compound & space group & system & measured & theory & remark & result \\
\hline
Mo$_3$N$_2$ & No. 167 & - & - & LDA & - & calculated energy band gap 0.00 eV \\
Ti$_3$Pt & No. 223 & +1% (111) biaxial strain & unstrained Ti3Pt (Pm-3n): volume 15.91 Å³/atom (diffraction) & PBEsol & - & average volume per atom 15.6 Å³ per atom \\
Y$_2$Ti$_2$GeSi & No. 99 & - & - & PBEsol & - & K$_0$ 95 GPa \\
NaSrP & No. 216 & - & - & LDA & without LO-TO splitting & highest phonon wavenumber at q = 0 (without LO–TO splitting) 219 cm-1 \\
CrNi$_5$ & No. 189 & - & - & LDA (VWN) & - & calculated energy band gap 0.00 eV \\
Cs2NaAlCl6 & Fm-3m & - & - & PBEsol & - & softest optical mode frequency at q = 0 (negative if unstable) 51.61 cm-1; average ε$_∞$ 2.941; direction-averaged n(0) 1.715; refractive index difference n$_e$ − n$_o$ 0.000 \\
Ba2WO5 & Pnma & +1% uniaxial strain along [001] & unstrained Ba2WO5 (Pnma): band gap 3.9 eV (powder, UV-vis diffuse reflectance) & PBEsol & - & calculated smallest direct gap 2.935 eV \\
scheelite-type barium molybdate & No. 88 & - & Debye temperature 295 K (calorimetric, relaxation calorimetry at very low temperatures) & PBEsol & - & stiffness matrix element C44 27.65 GPa; highest zone-center phonon frequency of the computed cell 886.2 cm-1; ν$_{VRH}$ 0.325; longitudinal wave velocity of the polycrystalline aggregate 4.389 km/s; aggregate shear-wave velocity V$_S$ 2.233 km/s; Debye temperature derived from elastic moduli 293.6 K \\
AlPd2Cu & Fm-3m & - & - & HSE06 & without LO-TO splitting & highest phonon wavenumber at q = 0 (without LO–TO splitting) 257 cm-1 \\
CuAgCl$_2$ & No. 115 & - & - & PET-MAD-S 1.6 (machine-learned potential) & - & average volume per atom 22.5 Å³ per atom \\
AgTaS$_3$ & No. 63 & - & - & BEEF-vdW & - & mean density of states in a window of roughly ±0.2 eV centred on E$_F$ 0.027 states/eV per atom \\
GeSiO$_4$ & No. 20 & - & - & r2SCAN & - & average volume per atom 14.3 Å³ per atom \\